compound; symmetry; case; observed; method; remark; volume [Å³ per atom]
Ag-Cu-Al compound AgCuAl₂; I4/mmm; -; -; r2SCAN-L; -; 14.9
ordered Na₀.₅Li₀.₅SnI₃; R3; -; -; HSE06; -; 39.8
ordered HgGeP₁.₅Sb₀.₅; C2; -; -; HSEsol; -; 23.6
LaZn₄Si₃ (lanthanum zinc silicide); P4/mmm; -; -; optB88-vdW; -; 18.3
SnCd₄Se₅ (tin cadmium selenide); I4̄; (001)-plane biaxial strain: +2%; -; LDA; -; 29.6
LaScCu2; P4/mmm; -; -; PET-OMat-S (machine-learned potential); -; 20.4
Ni-Au-Cu-Sn compound NiAu₂CuSn₂; Immm; +2.25% [001] uniaxial strain; -; HSE06; -; 17.8
Mg₂PN₃; Cmc2₁; -; volume = 10.87 Å³/atom (diffraction); PET-OMAD-S (machine-learned potential); -; 10.8
ordered SnS₀.₅Se₀.₂₅Te₀.₂₅; Cm; -; -; PET-OMAD-S (machine-learned potential); -; 26.1
GaAl₂P₃ (gallium aluminum phosphide); P3m1; -; -; MS0; -; 20.6
ordered In₀.₅Al₀.₅BN₂; I4̄; -; -; HSE06; -; 8.7
Y₄BiP₂Se; P2/m; -; -; MACE-MPA-0 (machine-learned potential); -; 25.2
SnC (tin carbide); P4₂/mnm; -; -; rev-vdW-DF2; -; 17.2
GaBiIn2S6; Cm; -; -; MACE-MPA-0+D3(BJ) (machine-learned potential); -; 23.6
K2Na2OSe; P4mm; +0.8% biaxial strain in the (100) plane; -; PET-OMat-S (machine-learned potential); -; 23.8
V-Fe-Bi compound VFeBi; P6₃/mmc; -; -; r²SCAN; doubtful; 16.5